{"compound": "Ga3GeZr4", "space_group": "Pmm2, #25", "method": "r2SCAN", "magnetic moment per atom [μB per atom]": 0.00}
{"compound": "Ac2C4O6", "space_group": "C2/m, #12", "method": "r2SCAN+rVV10", "density ρ [g/cm³]": 5.80, "energy above the lowest-energy combination of other phases [meV/atom]": 300, "cohesive energy per atom [eV/atom]": 6.60}
{"compound": "Cl6Cs2MnSn", "space_group": "P4/mmm, #123", "method": "r2SCAN+rVV10", "maximum eigenvalue of the hole effective-mass tensor [m_e]": 8.56, "separation ΔE between the top valence band and the next lower band at the hole band edge [eV]": 2.28, "minimum energy separation to the next conduction band for states near the CBM [eV]": 0.07, "minimum VB1–VB2 splitting over states near the VBM [eV]": 2.15, "absolute CBM offset between spin channels [eV]": 0.00, "magnitude of the exchange splitting of the valence band edge [eV]": 0.00}
{"compound": "double perovskite Ca2O6SiTi", "method": "r2SCAN", "magnetic moment per atom [μB per atom]": 0.00}
{"compound": "K3ICl4", "space_group": "P-3m1", "method": "HSE06", "computed direct band gap [eV]": 3.11}
{"compound": "In4SiF8", "space_group": "P-1", "method": "HSE06", "computed bandgap energy [eV]": 0.23}
{"compound": "CuHg2Mg3Sr3", "space_group": "P-62m, #189", "method": "PBEsol, quasi-harmonic to first order", "PBEsol coefficient of linear thermal expansion (CLTE) at 300 K, averaged over the three axes [10⁻⁶/K]": 22.7, "thermodynamic Gruneisen parameter γth from PBEsol at T = 300 K": 1.54, "αV BT (300 K, PBEsol) [MPa/K]": 2.32}
{"compound": "LiPdSi", "space_group": "F-43m, #216", "method": "r2SCAN", "enthalpy of formation [eV/atom]": -0.33}
{"compound": "LiSiS", "space_group": "P-3m1", "method": "the Wannier-Mott model (on r2SCAN's masses and permittivity)", "effective Bohr radius of the Mott-Wannier exciton [Å]": 24.7, "exciton binding energy Eb (Wannier–Mott model) [eV]": 0.045}
{"compound": "Ga4LuNi", "space_group": "Cmcm, #63", "method": "r2SCAN", "density ρ [g/cm³]": 8.70, "energy above the lowest-energy combination of other phases [meV/atom]": -2, "cohesive energy per atom [eV/atom]": 3.90, "Fermi-level density of states [per eV per atom]": 0.27}
{"compound": "F7KLu2", "space_group": "Cmmm, #65", "method": "HSE06", "computed bandgap energy [eV]": 8.62}
{"compound": "AgCuPt2", "space_group": "P-3m1, #164", "method": "PBEsol", "density ρ [g/cm³]": 16.03, "Fermi-level density of states [per eV per atom]": 0.40}
{"compound": "Cl2LiNSr2", "space_group": "P-3m1, #164", "method": "HSE06", "computed bandgap energy [eV]": 3.21}
{"compound": "KB3O5 (potassium triborate)", "space_group": "C2, #5", "method": "r2SCAN+rVV10", "density ρ [g/cm³]": 2.47, "energy above the lowest-energy combination of other phases [meV/atom]": 57, "cohesive energy per atom [eV/atom]": 6.35}
{"compound": "BaPdBr6", "space_group": "R-3", "method": "r2SCAN", "enthalpy of formation [eV/atom]": -1.07}
{"compound": "Mg2Pt", "space_group": "I4/mcm, #140", "method": "PBEsol", "computed bandgap energy [eV]": 0.00}
{"compound": "AcScSe2", "space_group": "R3m", "method": "r2SCAN", "magnetic moment per atom [μB per atom]": 0.00}
{"compound": "La(CN2)Cl", "space_group": "P21/m", "method": "HSE06", "computed bandgap energy [eV]": 4.66}
{"compound": "K2Sr(CO3)2", "space_group": "R-3m", "method": "r2SCAN", "ε∞": 2.41, "wavenumber of the softest optical phonon [1/cm]": 71, "top of the phonon spectrum at Γ with the LO–TO correction applied [1/cm]": 1548, "Pekar factor 1/ε∞ − 1/ε_0": 0.262}
{"compound": "SbSe3Tl3", "space_group": "P213, #198", "method": "r2SCAN+rVV10", "volume per atom [Å^3/atom]": 30.1}
{"compound": "GaPS3Se", "space_group": "P21/c, #14", "method": "r2SCAN+rVV10", "energy above the lowest-energy combination of other phases [meV/atom]": 11}
{"compound": "H9La4", "space_group": "P4/mmm, #123", "method": "r2SCAN+rVV10, from the Fermi surface", "⟨ωp⟩ [eV]": 2.80}
{"compound": "CuNaSe", "space_group": "Cmcm, #63", "system": "temperature: 300", "method": "PET-MAD, anharmonic (SCPH), on a structure that the potential relaxed and DFT didn't", "lowest static phonon frequency in the supercell at 300 K (SCPH, machine-learned potential) [1/cm]": 16, "SCPH static frequency of the lowest cell-doubling phonon at 300 K with an MLIP [1/cm]": 16, "anharmonicity measure σ^A at 300 K (SCPH, MLIP)": 0.33, "vibrational contribution to the free energy at 300 K by SCPH with a machine-learned force field (MLFF) [meV/atom]": -49.0, "onset temperature of phonon stability (SCPH, ML potential) [K]": 0.0}
{"compound": "NaSrRh4B4", "space_group": "F222", "method": "anisotropic Eliashberg theory in r2SCAN", "Tc within anisotropic Migdal-Eliashberg theory at the r2SCAN level [K]": 0.0}
{"compound": "CdBr2 (cadmium dibromide)", "space_group": "P63mc, #186", "method": "r2SCAN+rVV10 with independent particles and HSE06's gap, where absorption reaches 1 per μm", "absorption onset (α = 1 μm⁻¹) [eV]": 4.25}
{"compound": "BaNbO6Ta", "space_group": "P2, #3", "method": "r2SCAN", "enthalpy of formation [eV/atom]": -3.19}
{"compound": "AlInO3", "space_group": "R3m, #160", "method": "r2SCAN", "ε∞": 3.67, "wavenumber of the softest optical phonon [1/cm]": 188, "top of the phonon spectrum at Γ with the LO–TO correction applied [1/cm]": 769, "total hyperbolic bandwidth [1/cm]": 255}
{"compound": "BiPO4", "space_group": "I-42m", "method": "HSE06", "computed bandgap energy [eV]": 5.06, "experimental value": "BiPO4 (P21/c): band gap 3.92 eV (powder, diffuse reflectance)"}
{"compound": "L21 AlHfPd2", "method": "r2SCAN", "magnetic moment per atom [μB per atom]": 0.00}
{"compound": "Fe2N (diiron nitride)", "space_group": "P-3m1, #164", "method": "r2SCAN", "density ρ [g/cm³]": 6.80, "energy above the lowest-energy combination of other phases [meV/atom]": 87, "cohesive energy per atom [eV/atom]": 4.72, "Fermi-level density of states [per eV per atom]": 0.32, "experimental value": "Fe2N (phase not stated): density 7.08 g/cm³ (X-ray density)"}
{"compound": "ZnPt(CN)4 (zinc platinocyanide)", "space_group": "P-42m, #111", "method": "r2SCAN", "density ρ [g/cm³]": 3.76, "energy above the lowest-energy combination of other phases [meV/atom]": 277, "cohesive energy per atom [eV/atom]": 5.53}
{"compound": "Li2H", "space_group": "R-3m", "method": "r2SCAN", "volume per atom [Å^3/atom]": 11.8}